TaVSe5 in C2/m
functional: PET-MAD-S 1.6 (machine-learned potential)
remark: without LO-TO splitting
highest phonon wavenumber at q = 0 (without LO–TO splitting): 375 1/cm

Nb8C5 in R-3m
functional: SevenNet-l3i5 (machine-learned potential)
frequency of the lowest Γ-point optical mode (negative values denote imaginary frequencies): 148.3 1/cm

Rb2VCrF8 in P2/c
functional: r2SCAN
total magnetic moment per atom: 0.4 μB/atom

Mo3ReS4Se4 in Pm, +2.4% biaxial strain in the (001) plane
functional: r²SCAN+D3(BJ)
density of electronic states g(E) within roughly 0.4 eV on either side of the Fermi level: 0.260 states/eV per atom
energy difference ΔE with respect to the unstrained lattice: 11.76 meV atom⁻¹
⟨σ∥⟩ (tension positive): 4.077 GPa

ordered Sc0.5Al1.5BN3 in P1
functional: MS2
computed energy gap: 3.0 eV

B2 TiPt, under 3 GPa pressure
functional: AM05+SOC
density of electronic states g(E) within roughly 0.2 eV on either side of the Fermi level: 1.352 states/eV per atom
Fermi velocity averaged over the Fermi surface: 3.829 10⁵ m/s

BaTiO3 in Amm2, under biaxial strain of -1.2% in the (001) plane
functional: PBEsol
unit cell dimension a: 3.914 angstrom
b: 5.616 angstrom
lattice parameter c: 5.744 angstrom
calculated density: 6.135 g/cc
mean nearest-neighbor separation: 2.067 angstrom
shortest O–neighbor distance in the first coordination shell: 1.867 angstrom
measured: BaTiO3 (Amm2): a = 3.981, b = 5.671, c = 5.69 Å (diffraction, on the paper's own axes); unstrained BaTiO3 (perovskite, P4mm): density 6.02 g/cm³

ordered Sn0.5Si3Ge1.5C2 in R3m
functional: AM05
density of electronic states g(E) within roughly 0.4 eV on either side of the Fermi level: 0.247 states/eV per atom

In5GaTe4Se2, 2D sheet, in-plane strain: +2%, biaxial
functional: PBEsol
computed energy gap: 1.2 eV

CuPt-ordered InGaSb2 in R3m, -1.5% biaxial strain in the (0001) plane
functional: PBE
unit cell dimension a: 4.478 angstrom
lattice parameter c: 22.48 angstrom
calculated density: 5.463 g/cc
mean nearest-neighbor separation: 2.726 angstrom
shortest Sb–neighbor distance in the first coordination shell: 2.688 angstrom
maximum first-shell Sb–neighbour separation r_max: 2.863 angstrom

CoCuAl in P3m1
functional: PBEsol
frequency of the lowest Γ-point optical mode (negative values denote imaginary frequencies): 113.3 1/cm

Zr2TiNbC2Si2 in Pmm2, (010) in-plane biaxial strain of +1.6%, no out-of-plane cell relaxation
functional: MS2
computed energy gap: 0.0 eV

V2Ir3Cu3 in P-4m2, at 5 GPa
functional: PBEsol
total magnetic moment per atom: 0.2 μB/atom

YScInN3 in P3m1
functional: PBE
remark: without LO-TO splitting
highest phonon wavenumber at q = 0 (without LO–TO splitting): 573 1/cm

Mn3FeNi4 in P4/mmm, under biaxial strain of -1% in the (001) plane
functional: PET-OMat-S (machine-learned potential)
mean atomic volume: 12 Å³/atom

NaMnFeF6 in P321
functional: PBE+U
total magnetic moment per atom: 0.0 μB/atom

Hf4Zr3Sn in Pmm2
functional: MACE-MPA-0 (machine-learned potential)
bulk modulus K: 98 GPa

SnSeS in P1
functional: PBE+D3(BJ)
harmonic average of the effective mass of holes over crystal directions: 0.648 m0

AlBN2 in P-4m2, +1% biaxial strain in the (100) plane
functional: PBE
static dielectric constant κ: 11

Ag2Cd in Immm, +2.4% biaxial strain in the (001) plane
functional: PET-OMat-S (machine-learned potential)
energy difference ΔE with respect to the unstrained lattice: 6.943 meV atom⁻¹
⟨σ∥⟩ (tension positive): 2.426 GPa

GeSb2Se4 in I-4m2
functional: PBEsol
formation enthalpy: -0.2 eV/atom

Rb2TeCl6 in Fm-3m
functional: LDA
mean atomic volume: 27 Å³/atom
measured: volume 29.77 Å³/atom (diffraction)

RuNiCu2 in P4/mmm
functional: PBEsol
c-axis Drude plasma frequency: 4.424 eV
orientationally averaged ρλ figure of merit: 7.123 10⁻¹⁶ Ω m²
ρλ figure of merit for basal-plane transport: 6.969 10⁻¹⁶ Ω m²
c-axis resistivity scaling figure of merit (ρ0λ): 7.452 10⁻¹⁶ Ω m²

ordered W0.25Mo0.75Te2 in P-6m2
functional: rev-vdW-DF2
unit cell dimension a: 3.534 angstrom
lattice parameter c: 28.15 angstrom
calculated density: 8.138 g/cc
mean nearest-neighbor separation: 2.733 angstrom

ordered Zr0.5Ti0.5C in Pmmn
functional: PBE
mean atomic volume: 12 Å³/atom

Hf6TaCo3C8 in P6/mmm
functional: PBE
maximum atom-resolved spin moment: 0.940 Bohr magnetons

Sn3PtS6Se2 in Cm
functional: PET-MAD-S 1.6+D3(BJ) (machine-learned potential)
remark: without LO-TO splitting
highest phonon wavenumber at q = 0 (without LO–TO splitting): 350 1/cm

CdCl2 in R-3m
functional: LDA+SOC
computed energy gap: 3.1 eV
measured: band gap 6.4 eV (single crystal, near-normal-incidence reflectance)

Li4Co3OF8 in Cm, under biaxial strain of +2% in the (100) plane
functional: r2SCAN
maximum atom-resolved spin moment: 2.626 Bohr magnetons
energy difference ΔE with respect to the unstrained lattice: 4.255 meV atom⁻¹
⟨σ∥⟩ (tension positive): 3.557 GPa

rock-salt TaC
functional: PBE
elastic tensor component C44: 182.2 GPa
Poisson's ratio (Hill): 0.222
longitudinal wave speed cL in a polycrystal: 6.587 km/s
transverse elastic wave velocity in the polycrystal: 3.936 km/s
Debye characteristic temperature from elastic data: 581.4 K
measured: C44 190 GPa (B1, single crystal, neutron data), Poisson's ratio 0.24 (experiment of Brown et al. 1966), Debye temperature 590 K (rock salt, powder, calorimetric, specific heat)

LiAg in Cmcm
functional: TPSS
density of electronic states g(E) within roughly 0.2 eV on either side of the Fermi level: 0.276 states/eV per atom
Fermi velocity averaged over the Fermi surface: 9.557 10⁵ m/s

SrSc2TiO6 in Pmc2_1
functional: r2SCAN
remark: doubtful
harmonic average of the effective mass of holes over crystal directions: 2.245 m0